Computed values

Compound; Space group; Case; Method; Remark; Result; expt.
perovskite SrTiO3 with 2 substitutional Ga_Ti and 1 V_O in 8 formula units; -; configuration: lowest-energy found, stress: none, space group: Pm, axes: pseudocubic (a ≤ b ≤ c); DFT (PBEsol); "not checked against measurements; its symmetry isn't settled"; "lattice constant a 3.873 angstrom; unit-cell dimension b 3.886 angstrom; cell length c 3.893 angstrom; Vf.u. 58.60 Å³; mean metal–anion–metal bridging angle between octahedra 171.2 °"; -
polar orthorhombic (Pca21) HfO2 with Y on 12.5% of the cation sites, Ce on 6.25% of the cation sites and compensating vacancies on 3.12% of the O sites; -; stress-free, one quasi-random Hf26Y4Ce2O62 cell; HSE06 hybrid DFT; "not checked against measurements; the polar phase is strongly distorted"; "a 5.238 angstrom; cell length b 5.119 angstrom; c-axis length 5.131 angstrom"; -
w-Al0.75Sc0.25N:Ga with Ga at 33.3% of cation sites; -; 0 GPa, Al20Ga16Sc12N48 quasirandom supercell, single configuration; DFT-LDA; -; "a 3.215 angstrom; c-axis length 5.051 angstrom"; -
zinc blende GaN with Mg on 25% of the cation sites and Si on 25% of the cation sites; -; stress-free, one quasi-random Ga24Mg12Si12N48 cell; DFT (PBEsol); not checked against measurements; a 4.459 angstrom; -
substoichiometric polar Pca2_1 HfO2 with uncompensated oxygen vacancies occupying 3.12% of the O sublattice; -; (001) thin film biaxially strained by 0%, Hf32O62 simulation cell; DFT-LDA; not checked against measurements; "a 5.182 angstrom; cell length b 4.974 angstrom; c-axis length 4.976 angstrom"; -
TiO2:Al (rutile, 2 Al_Ti + 1 V_O in 16 f.u.); -; lowest-energy configuration found, (110) film epitaxially strained to SnO2, space group P1, axes of the ideal rutile cell with a ≤ b; DFT-LDA; "not checked against measurements; the rutile cell can't hold a distortion that may lower it; for one orientation of the dopants"; "lattice constant a 4.498 angstrom; unit-cell dimension b 4.543 angstrom; cell length c 3.192 angstrom; Vf.u. 32.53 Å³; maximum deviation of the cell angles from 90° 4.1 °"; -
Ruddlesden-Popper-type Ba3Zr2O7; -; (001) film at -2% biaxial strain, space group Ccce, the ideal Ruddlesden-Popper cell's axes a ≤ b; r2SCAN+rVV10; not checked against measurements; "lattice constant a 4.108 angstrom; unit-cell dimension b 4.108 angstrom; cell length c 22.148 angstrom; Vf.u. 186.84 Å³; mean metal–anion–metal bridging angle between octahedra 172.0 °"; -
polar orthorhombic (Pca21) HfO2 with Nd on 12.5% of the cation sites and compensating vacancies on 3.12% of the O sites; -; 0 GPa, Hf28Nd4O62 quasirandom supercell, single configuration; r2SCAN meta-GGA; "not checked against measurements; the polar phase is strongly distorted"; "a 5.251 angstrom; cell length b 5.103 angstrom; c-axis length 5.156 angstrom"; -
rutile TiO2; -; (111) film at +3% biaxial strain, space group Cc, the ideal rutile cell's axes a ≤ b; r2SCAN+rVV10; not checked against measurements; "lattice constant a 4.682 angstrom; unit-cell dimension b 4.682 angstrom; cell length c 2.952 angstrom; Vf.u. 32.31 Å³; maximum deviation of the cell angles from 90° 1.9 °"; -
polar orthorhombic (Pca21) ZrO2 with Ce on 6.25% of the cation sites; -; (001) epitaxial film, -1% biaxial strain, alloy modeled by one Zr30Ce2O64 SQS; DFT-LDA; not checked against measurements; "a 5.177 angstrom; cell length b 4.993 angstrom; c-axis length 5.097 angstrom"; -
perovskite SrTiO3; -; (111) film clamped to the lattice of CaRuO3, space group P-1, pseudocubic axes a ≤ b ≤ c; DFT-LDA; not checked against measurements; "lattice constant a 3.808 angstrom; unit-cell dimension b 3.822 angstrom; cell length c 3.832 angstrom; Vf.u. 55.72 Å³; mean metal–anion–metal bridging angle between octahedra 168.6 °; maximum deviation of the cell angles from 90° 1.6 °"; -
zinc blende GaN doped with 66.7% Sc on the cation sites; -; 0 GPa, Sc32Ga16N48 quasirandom supercell, single configuration; r2SCAN+rVV10; -; a 4.740 angstrom; -
anatase TiO2 with 1 Si for Ti in 8 formula units; -; (101) film at 0% biaxial strain, space group P-42m, the ideal anatase cell's axes; DFT-LDA; not checked against measurements; "lattice constant a 3.700 angstrom; unit-cell dimension b 3.701 angstrom; cell length c 9.406 angstrom; Vf.u. 32.20 Å³"; -
wurtzite-structure GaN with an overall cation-site Sc fraction of 33.3% and the dopants placed only in every other basal plane; -; relaxed lattice, Ga32Sc16N48 simulation cell; r2SCAN meta-GGA; -; "a 3.300 angstrom; c-axis length 5.244 angstrom"; -
(Ca, Ge)-codoped w-GaN with Ca on 8.33% and Ge on 8.33% of cation sites; -; 0 GPa, Ga40Ca4Ge4N48 quasirandom supercell, single configuration; HSE06 hybrid DFT; not checked against measurements; "a 3.226 angstrom; c-axis length 5.235 angstrom"; -
polar orthorhombic (Pca21) HfO2 with Lu on 12.5% of the cation sites and compensating vacancies on 3.12% of the O sites; -; 0 GPa, Hf28Lu4O62 quasirandom supercell, single configuration; DFT-LDA; not checked against measurements; "a 5.176 angstrom; cell length b 5.005 angstrom; c-axis length 5.048 angstrom"; -
a (110) superlattice of rutile TiO2 and HfO2; -; 1 and 3 cation planes in turn, stress-free, space group Pm, the ideal rutile cell's axes a ≤ b; DFT (PBEsol); not checked against measurements; "lattice constant a 4.787 angstrom; unit-cell dimension b 4.787 angstrom; cell length c 3.169 angstrom; Vf.u. 36.30 Å³; maximum deviation of the cell angles from 90° 0.7 °"; -
w-GaN:Sc with Sc at 41.7% of cation sites; -; (0001) epitaxial film, +3% biaxial strain, alloy modeled by one Ga28Sc20N48 SQS; DFT-LDA; not checked against measurements; "a 3.402 angstrom; c-axis length 4.880 angstrom"; -
(Ga, Y)-codoped w-AlN with Ga on 16.7% and Y on 16.7% of cation sites; -; 0 GPa, Al32Ga8Y8N48 quasirandom supercell, single configuration; r2SCAN+rVV10; not checked against measurements; "a 3.235 angstrom; c-axis length 5.113 angstrom"; -
(Ca, Zr)-codoped w-AlN with Ca on 16.7% and Zr on 16.7% of cation sites; -; 0 GPa, Al32Ca8Zr8N48 quasirandom supercell, single configuration; DFT (PBEsol); not checked against measurements; "a 3.310 angstrom; c-axis length 5.137 angstrom"; -
D022 NbPd3; -; -; DFT (PBEsol); -; "lattice constant a 3.8777 angstrom; unit cell dimension c 7.9644 angstrom"; a = 3.87, c = 7.96 Å (diffraction)
Li2LaTa2O7; I4/mmm; -; r2SCAN meta-GGA; -; "lattice constant a 3.970 angstrom; unit cell dimension c 18.249 angstrom"; a = 3.925, c = 19.089 Å (diffraction)
polar orthorhombic (Pca21) ZrO2 with Ce on 18.8% of the cation sites; -; stress-free, one quasi-random Zr26Ce6O64 cell; r2SCAN meta-GGA; -; "a 5.335 angstrom; cell length b 5.157 angstrom; c-axis length 5.180 angstrom"; -
w-Ga0.75Sc0.25N:Gd with Gd at 12.5% of cation sites; -; 0 GPa, Ga30Sc12Gd6N48 quasirandom supercell, single configuration; DFT-LDA; not checked against measurements; "a 3.337 angstrom; c-axis length 5.148 angstrom"; -